* AgInO2 in Pmma: GGA-PBE mean atomic volume 15.9 Å³ per atom; vs expt.: AgInO2 (R-3m): volume = 14.63 Å³/atom (diffraction)
* SeO$_2$ in Pmc2$_1$, orthorhombic, (001)-plane biaxial strain: +1%: PBE+D3(BJ) mean atomic volume 14.9 Å³ per atom; vs expt.: unstrained SeO2 (P42/mbc): volume = 14.58 Å³/atom (139 K, diffraction)
* TiO$_2$ in P3$_2$21, trigonal: PET-MAD-S 1.6 (machine-learned potential) mean atomic volume 19.7 Å³ per atom; vs expt.: TiO2 (P42/mnm): volume = 10.40 Å³/atom (diffraction)
* B2 IrAl, at 8 GPa: GGA-PBE mean atomic volume 13.3 Å³ per atom
* TiVO$_3$ in R$\bar{3}$, rhombohedral, (11$\bar{2}$0)-plane biaxial strain: +1%: GGA-PBE mean atomic volume 10.5 Å³ per atom
* CaB$_2$SnO$_6$ in R$\bar{3}$, rhombohedral, at 6 GPa: PET-OMat-S (machine-learned potential) mean atomic volume 10.9 Å³ per atom; vs expt.: CaB2SnO6 (R-3) at ambient pressure: volume = 10.96 Å³/atom (diffraction)
* TaTi$_3$Se$_8$ in P$\bar{3}$m1, trigonal, (0001)-plane biaxial strain: +1.2%: GFN1-xTB (tight binding) (remark: doubtful: it relaxed to a cell whose proportions differ from the given one's by over 8%) mean atomic volume 19.4 Å³ per atom
* TiNiCo$_2$Si$_2$ in P2$_1$/c, monoclinic: GGA-PBEsol mean atomic volume 11.8 Å³ per atom
* Sr$_2$GeTiO$_6$ in P$\bar{3}$m1, trigonal: SevenNet-l3i5 (machine-learned potential) mean atomic volume 13.6 Å³ per atom
* Fe$_4$Co in R$\bar{3}$m, rhombohedral, (0001)-plane biaxial strain: -2.4%: EAM (force field) mean atomic volume 11.2 Å³ per atom
* ordered Sc$_{0.5}$Al$_{0.5}$N in Cm, monoclinic, -1.5% axial strain in the [001] direction: r²SCAN mean atomic volume 12.0 Å³ per atom
* MgB in P6$_3$/mmc, hexagonal: PET-OMAD-S (machine-learned potential) mean atomic volume 12.8 Å³ per atom
* MnFe$_5$Ni$_6$ in P4/mmm, tetragonal, (001)-plane biaxial strain: -3%: MACE-MPA-0 (machine-learned potential) mean atomic volume 11.0 Å³ per atom
* Tl2ClI in Amm2: optB88-vdW mean atomic volume 36.7 Å³ per atom
* SnGeSeS3 in P1, -1% uniaxial strain along [001]: SevenNet-0 (machine-learned potential) mean atomic volume 28.7 Å³ per atom
* Au$_3$AgSb in P2/m, monoclinic: DFT-LDA mean atomic volume 19.9 Å³ per atom
* NiAl2 in P-3m1: SevenNet-0 (machine-learned potential) mean atomic volume 13.8 Å³ per atom
* Ir$_3$Pt in Cmmm, orthorhombic: PET-OMAD-S (machine-learned potential) mean atomic volume 14.2 Å³ per atom
* TaFe$_3$ in Fm$\bar{3}$m, cubic: r²SCAN mean atomic volume 12.9 Å³ per atom
* NaAlTe$_2$ in I4/mcm, tetragonal, (001)-plane biaxial strain: -1%: GGA-PBEsol mean atomic volume 27.5 Å³ per atom
* LuInO$_3$ in R$\bar{3}$, rhombohedral: GGA-PBEsol mean atomic volume 13.2 Å³ per atom
* Ca$_3$In in Fm$\bar{3}$m, cubic, (001)-plane biaxial strain: +2%: GGA-PBEsol mean atomic volume 31.7 Å³ per atom
* KLaSn$_2$O$_6$ in I$\bar{4}$2m, tetragonal: GGA-PBEsol mean atomic volume 13.2 Å³ per atom
* LaSn$_2$ in Cmce, orthorhombic: MACE-MPA-0 (machine-learned potential) mean atomic volume 29.7 Å³ per atom